tetragonal Ba3PbTi4O12 in I4mm, #107 by PBE+U (remark: doubtful) → hole mass (harmonic mean over directions) 1.353 m_e
rhombohedral Bi2Te3 in R-3m, #166, neutral missing Te atom (V_Te) (3-fold site), 35-atom cell, Te-rich by PBE+D3(BJ) → formation energy 1.71 eV
ordered SnSe1.5S0.5, two-dimensional structure by HSE06 (remark: doubtful: it includes the strain energy of another functional's geometry) → energy of mixing from SnS2 and SnSe2 as such sheets 5.034 meV/atom
hexagonal MoRu(11-20) surface in P-6m2, #187, 8.3 Å film by PBE → density of states within about 0.2 eV of the Fermi level 1.056 states/eV per atom
D022-TiGa3 by PBEsol → lattice constant a 3.757 Å, lattice constant c 8.700 Å; vs observed: a = 3.795, c = 8.748 Å (diffraction)
Tl3NS3 in R3m by PET-MAD-S 1.6 (machine-learned potential) → volume 24.5 Å³ per atom
In2TeSe in R3m by PBE+D3(BJ) → lattice constant a 4.174 Å, lattice constant c 25.36 Å, density 5.679 g/cm³, mean distance to the nearest neighbour 2.747 Å, mean spacing of the layers 8.452 Å
WP, (100) film, about 11 Å thick by LDA → density of states within about 0.2 eV of the Fermi level 0.477 states/eV per atom
TiSn2S6 in C2/m, sheet, 1 layer by PBEsol → electron affinity 5.86 eV
monoclinic YSc5N6 in C2/m, #12, neutral missing N atom (V_N) (next to 5 Sc and 1 Y), 36-atom cell, from the pure elements by PBE (remark: doubtful: it includes the strain energy of another functional's geometry) → formation energy 3.66 eV
tetragonal Li2BaTa2O7 in I4/mmm, #139, neutral interstitial Ta (Ta_i), 24-atom cell, from the pure elements by PET-OMat-S (machine-learned potential) → formation energy 3.03 eV
tetrataenite (NiFe), (110) surface plane, 5.2 Å film by PBEsol → surface energy 2.75 J/m²
tetragonal ordered SnSe0.5Te0.5 in P4/mmm, #123 by HSE03 → calculated band gap 0.00 eV
hexagonal Zn2Mn3O8 in P63mc, #186 by HSE03 → calculated widest gap near the Fermi level 2.425 eV, calculated gap between filled and empty levels 2.425 eV, largest spin moment on one atom 2.969 μB
orthorhombic IrCoNiCu(110) surface in Pmm2, #25, 8.5 Å film by PBE (remark: doubtful) → magnetic moment 0.74 μB per atom
monoclinic Si8GeC3 in Pm, #6 by PET-MAD-S 1.6 (machine-learned potential) → highest zone-centre vibration of the computed cell 866.3 cm⁻¹